Calculated properties

compound & symmetry & case & functional & remark & result & lab value \\
\hline
YbTe & Fm-3m & - & OFR2 & - & K0 41 GPa & bulk modulus 46 GPa (298 K) \\
B15 Na1 & Imma, orthorhombic & - & HSE & - & cell volume per atom 8 Å^3/atom & volume 7.92 Å³/atom (diffraction) \\
double hexagonal close-packed La & - & - & r2SCANh & - & spin contribution to the La magnetic moment 0.00 Bohr magnetons & - \\
B1 SrO & - & - & optB86b-vdW & - & TO phonon wavenumber at the Brillouin zone centre 211 cm-1 & zone-centre TO phonon 227 cm⁻¹ \\
L21 Ni2TiIn & - & - & optB86b-vdW & - & cell length a 6.077 Å & a = 6.099 Å (Cu2MnAl type) \\
B1 RbF & - & - & BEEF-vdW & - & elastic stiffness constant C33 43.5 GPa; elastic stiffness constant C44 9.8 GPa; elastic stiffness constant C66 9.8 GPa & C44 9.6 GPa (rocksalt, low-temperature limit) \\
Dy1 Fe1 O3 & Pnma, orthorhombic & geometry: r2SCAN-rVV10 & HSE & on the structure from r²SCAN+rVV10 & optical permittivity ε_opt 4.99 & - \\
Ba1 Cu1 O5 Y2 & Pnma, orthorhombic & - & revPBE+D3 & - & cell volume per atom 14 Å^3/atom & volume 13.66 Å³/atom (293 K, diffraction) \\
LuMnO3 & P63cm & - & r2SCANh & - & cell volume per atom 12 Å^3/atom & volume 12.04 Å³/atom (diffraction) \\
trigonal SrGe2 & - & - & rVV10 & - & cell length a 4.206 Å; unit-cell edge length c 5.180 Å & a = 4.104, c = 5.165 Å (experimental value quoted from Evers et al.) \\
H3 Na1 O6 Se2 & P21/c, monoclinic & - & GGA-PBE & - & cell volume per atom 13 Å^3/atom & - \\
Ba2 Cu1 O6 Te1 & C2/m, monoclinic & - & LAK & without LO-TO splitting & highest-frequency Γ mode without LO–TO splitting 712 cm-1 & - \\
zincospiroffite (Zn2Te3O8) & - & geometry: r2SCAN-rVV10 & r²SCAN & of the electrons alone, at long wavelengths & optical refractive index 2.04; Δn 0.247 & - \\
double perovskite La2MgTiO6 & - & - & PBE+D3 & - & optical permittivity ε_opt 5.21 & - \\
RbAuI3 & C2/m & - & PBE+D3 & - & cell length a 13.405 Å; b-axis length 7.925 Å; unit-cell edge length c 8.522 Å; β 119.09 ° & a = 13.447, b = 7.873, c = 8.767 Å (single crystal, 200 K, single-crystal X-ray diffraction, on the paper's own axes) \\
La1 O4 P1 & P21/c, monoclinic & - & GGA-PBEsol & - & cell length a 6.466 Å; b-axis length 7.065 Å; unit-cell edge length c 8.243 Å; β 126.23 ° & a = 6.839, b = 7.075, c = 6.508 Å (monazite, P21/n setting, powder XRD, on the paper's own axes) \\
B1 AgBr & - & - & AM05 & - & cell volume per atom 23 Å^3/atom & volume 24.07 Å³/atom (diffraction) \\
Hf1 In1 Pd2 & Fm-3m, cubic & - & PBE0 & - & formation energy -0.9 eV/atom & - \\
blue vitriol (CuSO4·5H2O) & - & geometry: r2SCAN-rVV10 & CAM-B3LYP & - & calculated bandgap energy 8.0 eV & - \\
CoP3 & Im-3 & - & optB88-vdW & - & K0 144 GPa & bulk modulus 152 GPa (skutterudite) \\
FeSO4 & Pnma & - & PBE0 & - & calculated smallest direct band-gap energy Eg,dir 4.87 eV & - \\
tetradymite-type Sb2Te2Se & - & - & RPBE & it relaxed far from the starting structure & cell length a 4.281 Å; unit-cell edge length c 38.180 Å & a = 4.188, c = 29.937 Å (tetradymite type) \\
tetragonal scheelite BiVO4 & - & - & vdW-DF3-opt2 & - & cell volume per atom 13 Å^3/atom & BiVO4 (Pbcn): volume 13.46 Å³/atom (diffraction) \\
tetragonal LaC2 & - & - & r²SCAN & - & formation energy -0.3 eV/atom & formation enthalpy -17 kcal/mol (298 K) \\